Simulation summary

Au4CuSi [P4/mmm] by PBEsol (remark: without LO-TO splitting) -> ω$_{max}$(Γ) 257 1/cm
CuAlSeS [Pm] by optB88-vdW (remark: doubtful) -> reciprocal of the direction-averaged inverse hole effective mass 0.991 m_e
CaAl$_{2}$GaSi [I4mm, No. 107] by HSE06 -> softest optical mode frequency at q = 0 (negative if unstable) 103.6 1/cm
HfScB$_{4}$ [P6/mmm, No. 191], 2/2 SL by r2SCAN+rVV10 -> V/N 9.9 Å^3/atom
VMo$_{3}$Ru$_{4}$ [P-6m2, No. 187] by HISS -> net spin moment 0.30 μB/atom
BaMnPF [P4/nmm, No. 129] by r2SCAN -> net spin moment 1.21 μB/atom
CaFe$_{2}$HfO$_{6}$ [R3, No. 146] by MS-B86bl (remark: not the ground state) -> V/N 12.0 Å^3/atom
Y2VFeO2Se4 [C2/m] by HSE06 (remark: doubtful) -> enthalpy of formation -1.98 eV/atom
NbCu2 [P6/mmm], on the lattice of NbAu2 by r2SCAN (remark: doubtful) -> ρ$_{ab}$ (phonon-limited, 300 K) 101.0 μΩ·cm, phonon-limited resistivity along the c axis at 300 K 23.67 μΩ·cm, e-ph coupling constant 0.383, conduction-electron mean free path at 300 K 4.634 nm
Sc$_{2}$Au$_{2}$ZnCu [I4/mmm, No. 139] by HISS -> density of states N(E) averaged over approximately E$_{F}$ ± 0.4 eV 0.176 states/eV per atom
BaCaSi4 [P-3m1] by r2SCAN -> density of states N(E) averaged over approximately E$_{F}$ ± 0.2 eV 0.215 states/eV per atom, polarization-averaged intraband plasma energy 3.115 eV, Drude plasma frequency for light polarized in the basal plane 3.389 eV, Drude plasma energy ħω_p along the c axis 2.476 eV, ⟨ρλ⟩ (orientational average) 34.32 10⁻¹⁶ Ω m², in-plane ρλ product 30.21 10⁻¹⁶ Ω m²
SnGeSi$_{6}$ [Pm, No. 6], +2.25% shear, axes [100] and [001] by HSE06 -> calculated smallest valence-to-conduction band gap at the same k-point 0.663 eV
Rh$_{4}$NiAu [P4/mmm, No. 123] by PBEsol (remark: without LO-TO splitting) -> ω$_{max}$(Γ) 246 1/cm
ilmenite-type ZnGeO$_{3}$ by LDA -> V/N 9.6 Å^3/atom
Ca$_{2}$CdAsSb [Cmc2$_{1}$, No. 36] by SevenNet-0 (machine-learned potential) -> G$_{VRH}$ 12.49 GPa, Young's modulus (Voigt–Reuss–Hill average) 33.49 GPa, Poisson's ratio ν$_{H}$ in the Hill approximation 0.341, aggregate compressional wave velocity V$_{P}$ 3.355 km s⁻¹, transverse wave speed c$_{T}$ in a polycrystalline solid 1.648 km s⁻¹, θ$_{D}$ from the mean sound velocity 181.2 K
ZrSn$_{2}$SSe$_{5}$ [P3m1, No. 156] by mBEEF -> calculated E$_{gap}$ 0.77 eV
Ti$_{5}$Mo [P-1, No. 2] by HSE06 -> density of states N(E) averaged over approximately E$_{F}$ ± 0.2 eV 0.738 states/eV per atom
A15 Nb3Si [Pm-3n] by LDA -> V/N 16.0 Å^3/atom; vs experiment: Nb3Si (Pm-3m): volume = 18.79 Å³/atom (diffraction)
InGa$_{2}$P$_{3}$ [I-4m2, No. 119], biaxial ε$_{∥}$ = -1.5%, (001) plane by HSE06 -> calculated E$_{gap}$ 2.14 eV
PtS [P42/mmc] by r2SCAN -> V/N 18.7 Å^3/atom; vs experiment: volume = 18.36 Å³/atom (diffraction)
famatinite-type Cu$_{3}$AsSe$_{4}$ by rev-vdW-DF2 (remark: doubtful: it includes the strain energy of another functional's geometry) -> enthalpy of formation -0.12 eV/atom; vs experiment: formation enthalpy = -150 kJ/mol (at 298 K, by electromotive force measurements)
MgFeGa [I4mm, No. 107] by r2SCAN (remark: not the ground state; doubtful) -> softest optical mode frequency at q = 0 (negative if unstable) 149.2 1/cm
Ti$_{2}$RuSi$_{2}$ [P4/mbm, No. 127] by r2SCAN -> density of states N(E) averaged over approximately E$_{F}$ ± 0.2 eV 0.552 states/eV per atom
VRhGe [F-43m, No. 216] by CAM-B3LYP (remark: doubtful: the k-points may have missed a band edge, or a crossing of bands) -> calculated smallest valence-to-conduction band gap at the same k-point 4.231 eV
chalcopyrite CuAlS$_{2}$ [I-42d, No. 122], biaxial ε$_{∥}$ = -1.5%, (110) plane by PET-OMAD-S (machine-learned potential) -> elastic strain energy 3.754 meV atom⁻¹, average in-plane stress (tensile positive) -2.245 GPa
Zn$_{3}$Hg$_{3}$Se$_{5}$Te [P3m1, No. 156] by r2SCAN -> lattice parameter along the a axis 4.214 angstrom, cell parameter along the c axis 21.02 angstrom, volumetric mass density 6.782 g/cm3, mean nearest-neighbour distance 2.547 angstrom
Ga$_{4}$N$_{2}$AsSb [Pmm2, No. 25] by r2SCAN -> volumetric mass density 5.694 g/cm3, mean nearest-neighbour distance 2.157 angstrom, lattice parameter along the a axis 3.197 angstrom, lattice constant b 8.281 angstrom, cell parameter along the c axis 5.547 angstrom, mean bond length between the Ga site and its 2 nearest neighbours 2.070 angstrom
TaCoGe [P4/nmm, No. 129], -0.75% [001] uniaxial strain by r2SCAN+SOC -> density of states N(E) averaged over approximately E$_{F}$ ± 0.2 eV 0.348 states/eV per atom, elastic strain energy 0.742 meV atom⁻¹, applied uniaxial stress (σ > 0 for tension) -2.334 GPa
ZrPd [P4/nmm, No. 129] by PBEsol -> density of states N(E) averaged over approximately E$_{F}$ ± 0.2 eV 0.842 states/eV per atom, G$_{VRH}$ 50.04 GPa, Young's modulus (Voigt–Reuss–Hill average) 133.9 GPa, single-crystal elastic constant C11 169.8 GPa, single-crystal elastic constant C12 132.5 GPa, single-crystal elastic constant C13 106.5 GPa
Mo2Sn3Ge [Fmm2], on the lattice of Mo2Sn3Pb by PBEsol (remark: without LO-TO splitting) -> ω$_{max}$(Γ) 209 1/cm
Y$_{3}$TiN$_{4}$ [Cmmm, No. 65] by r2SCAN-L -> density of states N(E) averaged over approximately E$_{F}$ ± 0.2 eV 0.214 states/eV per atom
CaMg3H4As4 [P2] by MACE-MPA-0 (machine-learned potential) -> enthalpy of formation -0.36 eV/atom